formula & symmetry & system & method & remark & result & lab value \\
\hline
Ta2WVS8 & P-6m2 & Bi substituting for Ta, 1 in 6 & HSE06+D3(BJ) & doubtful: it includes the strain energy of another functional's geometry & energy of substitution 5.79 eV & - \\
SrCa8Pd6 & R-3 & neutral Pd vacancy, 30-atom cell, from the pure elements & HSE06 & doubtful: it includes the strain energy of another functional's geometry & ΔE$_f$ 1.82 eV & - \\
NiPS & P21/c & - & r2SCAN+rVV10 & - & mean atomic volume 14.3 Å3/atom & NiPS (P213): volume = 14.16 Å³/atom (diffraction) \\
α-NbPd$_3$ & - & Ca replacing Nb, 1 out of 9 & r2SCAN+SOC & doubtful: it includes the strain energy of another functional's geometry & energy of substitution -0.30 eV & - \\
zincblende mercuric selenide & - & Co replacing Hg, x_Co = 3.7% & WC & doubtful: the moment doesn't fit the electron count, so bands are partly filled on this k-mesh & calculated HOMO-LUMO gap 0.000 eV & - \\
CdZnSSe & Pm & Bi substituting for S (site 1 of 4), 25% Bi & HSE06 & - & calculated HOMO-LUMO gap 0.000 eV & - \\
RhPtCu$_2$ & R3m, rhombohedral & (11$\bar{2}$0) surface plane, slab thickness = 4.0 Å & HSE12 & - & calculated band gap 0.00 eV & - \\
PdSnF$_6$ & P$\bar{3}$1c, trigonal & Cr replacing Pd, 1 out of 6 & r2SCAN+rVV10 & - & electronic DOS in a window of about ±0.4 eV centered on the Fermi energy 0.209 states/eV per atom; spin polarization near the Fermi level -100 %; largest on-site spin moment 2.600 μB & - \\